Calculated properties

Task: estimate the vdW-DF-C09 result for TiNF [F-43m].
Answer: volume per atom 10 Å3/atom

Task: estimate the PBE result for Co4GeSi3 [R3] (at 2.5 GPa).
Answer: volume per atom 11 Å3/atom

Task: estimate the PBEsol result for ordered Ge0.2Si0.8C [I-4, No. 82].
Answer: volume per atom 11 Å3/atom

Task: estimate the vdW-DF-C09 result for Sr2TiSnO6 [Fm-3m, No. 225] (pressurized to 6 GPa).
Answer: volume per atom 12 Å3/atom

Task: estimate the SevenNet-0 (machine-learned potential) result for FeIrPt2 [Fm-3m, No. 225].
Answer: volume per atom 15 Å3/atom

Q: What does SCAN give for chalcopyrite MgSiP2 [I-42d] (+1.6% uniaxial strain along [001])?
A: The volume per atom is 21 Å3/atom.
When unstrained MgSiP2 (I-42d) is measured, the volume is 20.65 Å³/atom (diffraction).

Q: What does PBEsol give for K3W4O12 [Im-3m]?
A: The volume per atom is 12 Å3/atom.

Task: estimate the r2SCAN result for TiHfCN [I-4m2, No. 119].
Answer: volume per atom 11 Å3/atom

Task: estimate the r2SCAN result for SnSi2O6 [C2, No. 5] (pressurized to 1.5 GPa).
Answer: volume per atom 13 Å3/atom

Task: estimate the rSCAN result for La2VMoN4 [P-6m2, No. 187].
Answer: volume per atom 12 Å3/atom

Task: estimate the rev-vdW-DF2 result for CaHfAg2Sn4 [P4/mmm].
Answer: volume per atom 24 Å3/atom

Task: estimate the PBE result for TiTa3NbC5 [Imm2, No. 44].
Answer: volume per atom 11 Å3/atom

Q: What does PET-OMAD-S (machine-learned potential) give for HfTiO4 [Pmc21] (+0.75% biaxial strain in the (100) plane)?
A: The volume per atom is 19 Å3/atom.

Q: What does MACE-MPA-0 (machine-learned potential) give for LaYGa2O6 [P4/mmm, No. 123]?
A: The volume per atom is 12 Å3/atom.

Task: estimate the PBE result for bilayer Ruddlesden-Popper Sr3Mo2O7 (+1% (001) biaxial strain).
Answer: volume per atom 14 Å3/atom

Task: estimate the MACE-MPA-0 (machine-learned potential) result for Rh3Si2 [P-3m1, No. 164] (-1.5% (10-10) biaxial strain).
Answer: volume per atom 14 Å3/atom

Task: estimate the LDA result for Ti3Co3GeSi2 [P-6, No. 174] (+2.4% strain applied along the [1-100] axis).
Answer: volume per atom 13 Å3/atom

Task: estimate the r2SCAN result for 4H-carborundum (-0.75% (0001) biaxial strain).
Answer: volume per atom 10 Å3/atom
Measurements on unstrained SiC (51-layer polytype, R3m) find a volume of 10.34 Å³/atom (diffraction).

Task: estimate the SevenNet-0 (machine-learned potential) result for ordered Mg0.25Zn0.75O [Cm, No. 8] (Cm chemical order, 46% hetero-pairs).
Answer: volume per atom 12 Å3/atom

Task: estimate the PET-OMAD-S (machine-learned potential) result for fluorite-type cobalt disilicide (+1.5% (001) biaxial strain).
Answer: volume per atom 13 Å3/atom
As measured, unstrained CoSi2 (Fm-3m) has a volume of 12.87 Å³/atom (diffraction).

Task: estimate the PBEsol result for NdAl2BO6 [R32, No. 155] (remark: not the ground state).
Answer: volume per atom 10 Å3/atom

Q: What does SevenNet-0 (machine-learned potential) give for Ta2CN [P-6m2, No. 187] (+1.2% strain applied along the [0001] axis)?
A: The volume per atom is 11 Å3/atom.

Q: What does PBEsol give for ordered Hf0.25Ti0.75Si [Pm, No. 6]?
A: The volume per atom is 15 Å3/atom.

Task: estimate the PBE result for V4Ag5 [I4/mmm, No. 139].
Answer: volume per atom 16 Å3/atom